DFT results

Na2PtS2 [Immm] (+1.6% uniaxial strain along [010]) was studied in r2SCAN meta-GGA (remark: doubtful), where its electron band mass equals 0.43 m₀.
Within PET-OMat-S (machine-learned potential), TiFeB2 [P2_1/c] is found to have a volume of 9.2 Å3/atom.
Within r2SCAN meta-GGA, hcp Au [P63/mmc] is found to have an average DOS within approximately ±0.2 eV of the Fermi level of 0.279 states/eV per atom and a Fermi-surface average of v_F of 13.97 10⁵ m/s.
CePt [Cmcm] was studied in PET-OMat-S (machine-learned potential), where its heat of formation equals -1.08 eV/atom. Experimentally, CePt (Cmcm) has a formation enthalpy of -207.6 kJ/mol (298 K, high temperature calorimetry).
TiCoPtAl [F-43m] was studied in DFT (PBEsol), where its heat of formation equals -0.75 eV/atom.
silver [Fm-3m] (+0.75% biaxial strain in the (110) plane) was studied in SCC-DFTB (tight binding), where its average DOS within approximately ±0.2 eV of the Fermi level equals 0.339 states/eV per atom, its Fermi-surface average of v_F equals 11.66 10⁵ m/s, its energy difference ΔE with respect to the unstrained lattice equals 0.652 meV atom⁻¹ and its mean in-plane stress σ_∥ (positive = tensile) equals 0.811 GPa.
Within HSEsol, Mg2Ti2Ir2InAl [P-4m2] is found to have a lowest photon energy hν with α ≥ 10 μm⁻¹ of 1.875 eV, a reflectivity R(λ = 589 nm) of 53.55 %, a refractive index n (λ = 589 nm) of 6.122, an extinction coefficient κ (λ = 589 nm) of 1.412, a refractive index n (λ = 193 nm) of 1.599 and an extinction coefficient κ (λ = 193 nm) of 2.716.
B20 CrGe [P213] (at 3 GPa) was studied in PBEsol+DMFT, where its maximum long-time d-shell magnetic moment in the paramagnetic phase equals 0.840 μ_B, its maximum instantaneous local moment of a d shell equals 2.159 μ_B and its quasiparticle mass renormalization equals 1.881.
PbZnTe2 [R3m] (-1% biaxial strain in the (0001) plane) was studied in DFT-LDA, where its electron band mass equals 0.27 m₀.
Within HSE06 hybrid DFT, UGeSe [I4/mmm] (+1.5% uniaxial strain along [001], other dimensions held) is found to have an average DOS within approximately ±0.2 eV of the Fermi level of 0.177 states/eV per atom, a spin polarisation of the electronic states near the Fermi level of 7.86 % and a highest spin magnetic moment among all atomic sites of 1.954 μ_B. In experiments on unstrained UGeSe (UGeTe type, I4/mmm), the ordered moment is 0.3 μB (for U).
Cr11Si5 [Pm-3m] was studied in r2SCAN meta-GGA (remark: doubtful), where its elastic stiffness constant C44 equals 78.94 GPa, its highest spin magnetic moment among all atomic sites equals 1.899 μ_B, its Hill-averaged Poisson ratio equals 0.294, its polycrystalline longitudinal sound velocity equals 6.124 km s⁻¹, its transverse wave speed c_T in a polycrystalline solid equals 3.310 km s⁻¹ and its θ_D^el equals 481.1 K.
ScIn2Al2Sb5 [R3m] was studied in DFT (PBEsol) (remark: doubtful: the gap is so narrow that the bands may be inverted), where its electron band mass equals 3.87 m₀.
Within HSE06+BSE, C2H2N2O [Pnma] is found to have a binding energy of the lowest Q = 0 exciton of 3.343 eV and an E_X (lowest bright state) of 3.820 eV.
PtPd5As [P4/mmm] (+1.5% biaxial strain in the (001) plane, other dimensions held) was studied in r2SCAN meta-GGA, where its average DOS within approximately ±0.2 eV of the Fermi level equals 0.641 states/eV per atom, its energy difference ΔE with respect to the unstrained lattice equals 8.255 meV atom⁻¹ and its mean in-plane stress σ_∥ (positive = tensile) equals 5.409 GPa.
Within DFT (PBEsol), Hg5ZnS4Te2 [P3m1] is found to have a lowest optical-branch frequency at the BZ center (negative for an imaginary mode) of 11.90 cm⁻¹.
Sc3O4Br [P4/mmm] (on the lattice of Lu3O4Br) was studied in mTASK, where its calculated E_g equals 3.65 eV.
Within r2SCAN meta-GGA, Ru2FeAl [Fm-3m] (spins tetrahedral) (remark: doubtful) is found to have an energy relative to the FM-initialized state of 103.4 meV per Fe atom.
Within rigid-ion Morse (force field), 2H-CuAlO2 [P63/mmc] (+1.5% biaxial strain in the (10-10) plane) is found to have a volume of 10.1 Å3/atom. Measurements on unstrained CuAlO2 (P63/mmc) find a volume of 9.99 Å³/atom (diffraction).
Within DFT (PBEsol), TiCoSn [P-62m] is found to have a net magnetic moment μ of 0.14 μ_B/atom. Experiment gives TiCoSn (C1_b half-Heusler, F-43m) a saturation moment per atom of 0.119 μB.
Within r2SCAN meta-GGA, Li5PO [P4/mmm] is found to have a heat of formation of -1.17 eV/atom.
Within rev-vdW-DF2, skippenite (Bi2Se2Te) is found to have a hole conductivity effective mass (directional harmonic mean) of 0.176 m₀ and a median photon energy of the optical transitions of 1.939 eV.
Y3SiN [Cmcm] was studied in PET-OMat-S (machine-learned potential), where its heat of formation equals -1.02 eV/atom.
Fe4Si3Ge3 [C222] (+0.75% uniaxial strain along [001]) was studied in r2SCAN meta-GGA, where its longest center-to-vertex distance in the Fe coordination polyhedron equals 2.925 Å and its average Poisson strain equals -0.171 %.
Within DFT (PBEsol), Li2YScS4 [P2/m] is found to have a bulk modulus B_0 of 57 GPa.